At the AM05 level, Cs2CuCl4 [Pnma, orthorhombic] (remark: in its own antiferromagnetic order) shows a net magnetic moment of 0.00 μB per atom. Experimentally, Cs2CuCl4 (I4/mmm) has a saturation moment per atom of 0.1457 μB (along c, 2 K, magnetometry).